Simulation summary

DFT-PBEsol run on ordered Ge0.75Si0.25O2 (space group P2, no. 3), neutral germanium vacancy defect (site 2 of 3), 24-atom host supercell finished: net spin magnetisation per cell = 4 μB, maximum local spin moment = 0.450 μB
DFT-PBE run on PbMgSeTe (space group R3m, no. 160), neutral tellurium vacancy defect, 28-atom supercell, referenced to the pure elements finished: formation energy = 1.64 eV
DFT-PBEsol run on NbBiNa2O6 (space group Fm-3m, no. 225) finished: formation energy from the elements = -1.81 eV/atom
DFT-PBE run on low cristobalite (silica), (001) slab, slab thickness = 8.8 Å finished: conduction band minimum below the vacuum level = 4.35 eV; vs experiment: SiO2 (phase not stated): electron affinity = 0.9 eV
PET-OMat-S (machine-learned potential) run on ordered PtGe0.5Si0.5 (space group Pmn21, no. 31) finished: atomic volume = 16.1 Å³/atom
PET-MAD-S 1.6+D3(BJ) (machine-learned potential) run on PtZrS2Se2 (space group Pm, no. 6) finished: formation energy from the elements = -1.02 eV/atom
rev-vdW-DF2 run on In2TeSe (space group C2/m), sheet, 1 layer finished: energy of cleavage = 0.35 J/m2
DFT (r2SCAN) run on ordered PdGe0.5Si0.5 (space group Pmn21, no. 31), (100) slab, slab thickness = 7.0 Å finished: workfunction = 4.61 eV
HSE06@PBE run on ordered InSe0.5S0.5 (space group P-6m2, no. 187), biaxially strained by +0.8% in the (0001) plane finished: computed widest DOS gap near the Fermi level EF = 1.048 eV, computed E_gap (HOMO-LUMO) = 1.048 eV
EAM (force field) run on Mo3Al (space group Immm), (010) surface, 4.4 Å film finished: surface energy σ = 1.62 J/m2
PET-OMat-S+D3(BJ) (machine-learned potential) run on β-gallium oxide, (100) slab, slab thickness = 18.2 Å finished: surface energy σ = 0.73 J/m2
DFT-PBEsol run on 2H-calcium digermanide, (10-10) slab, slab thickness = 13.8 Å finished: surface energy σ = 0.98 J/m2
DFT (LDA) run on nickel, (111) slab, slab thickness = 9.9 Å (remark: doubtful) finished: total magnetic moment per atom = 0.67 Bohr magnetons per atom
vdW-DF-cx run on rock-salt AlAs (space group Fm-3m), Se substituting for As, 1 in 27 (remark: doubtful: it includes the strain energy of another functional's geometry) finished: substitution energy E_sub = -0.94 eV
DFT-PBE run on Cu2Ni (space group I4/mmm, no. 139) (remark: doubtful: it includes the strain energy of another functional's geometry) finished: formation energy from the elements = 0.03 eV/atom
DFT-PBEsol run on NbAsP (space group C2/m, no. 12), neutral arsenic antisite on the niobium site, 36-atom host supercell finished: avg. 1NN radial relaxation around the defect (+ outward, − inward) = 0.095 Å, maximum host-atom displacement = 0.240 Å
DFT (LDA) run on zinc blende Si0.5Ge0.5 (space group F-43m, no. 216), (110) slab, 13.8-Å-thick slab passivated with hydrogen finished: computed lowest direct band-gap energy E_dir = 0.816 eV
r2SCAN+D3(BJ) run on ordered AlP0.5Sb0.5 (space group P-4m2, no. 115) finished: atomic volume = 24.3 Å³/atom
DFT (r2SCAN) run on ordered In0.75Ga0.25Se (space group I-42m, no. 121) finished: cell length a = 8.131 Å, c lattice constant = 6.591 Å, density ρ = 5.564 g/cc, average nearest-neighbor distance = 2.676 Å, average distance from In to its 4 nearest neighbors = 3.099 Å
DFT-PBEsol run on HfGeSi4N8 (space group Pm, no. 6) finished: computed band gap = 2.76 eV
DFT (r2SCAN) run on VTiCN (space group P4/mmm, no. 123), (110) slab, slab thickness = 4.1 Å finished: workfunction = 3.20 eV
DFT-PBE run on NiPtSi2 (space group Pmc21, no. 26), (010) slab, slab thickness = 11.7 Å finished: average nearest-neighbor distance = 2.335 Å, vertical distance between the film's topmost and bottommost nuclei = 10.41 Å, shortest interatomic distance = 2.286 Å
DFT-PBEsol run on SnPbS2 (space group Amm2, no. 38), (010) slab, slab thickness = 10.3 Å finished: valence band maximum below the vacuum level = 4.82 eV
DFT-PBEsol run on Mo5Ti (space group P2/m, no. 10), (100) slab, slab thickness = 8.2 Å finished: workfunction = 3.93 eV
DFT-PBE run on Nb2TaC3 (space group Immm, no. 71), neutral tantalum antisite on the niobium site, 30-atom host supercell finished: avg. 1NN radial relaxation around the defect (+ outward, − inward) = -0.013 Å, maximum host-atom displacement = 0.014 Å
DFT-PBE run on NiCuSe2S2 (space group P2/m), (110) surface, 5.8 Å film (remark: doubtful: it includes the strain energy of another functional's geometry) finished: surface energy σ = 0.12 J/m2
DFT-PBE run on PtSb, thin film exposing the (10-10) face, about 11 Å thick, with lead in place of the outermost antimony finished: average nearest-neighbor distance = 2.743 Å, vertical distance between the top and bottom atoms = 9.744 Å, minimum distance d_min from a substitution site to any atom in the rest of the slab = 2.897 Å
RPBE run on WGeSi (space group Cmcm), (001) surface, 11.6 Å film finished: density of states within about 0.2 eV of the Fermi energy = 0.614 states/eV per atom
AM05 run on BaHfGe2Cl (space group Cc) finished: density of states within about 0.4 eV of the Fermi energy = 0.388 states/eV per atom
DFT-PBE run on 3R-tungsten disulfide (space group R3m, no. 160), free-standing 2D crystal, 5 layers thick (remark: doubtful) finished: valence band maximum below the vacuum level = 4.83 eV; vs experiment: WS2 (R3m): ionisation energy = 5.74 eV (film, 1 layer)
HSE06@PBE run on Ga2AlInO6 (space group R3) finished: computed widest DOS gap near the Fermi level EF = 3.947 eV, computed E_gap (HOMO-LUMO) = 3.947 eV
SCAN run on ordered Ge0.5Si0.5O2 (space group C2221, no. 20), fluorine replacing oxygen (site 2 of 2), 1-in-16 replacement finished: net spin magnetisation per cell = 1 μB, maximum local spin moment = 0.377 μB